How well do first-principles methods describe C6H2O2NBr3 (C2/c)?

Volume
- calculated, r2SCAN+D4: 15.78 Å³/atom
- experiment: 16.36 Å³/atom (297 K, diffraction)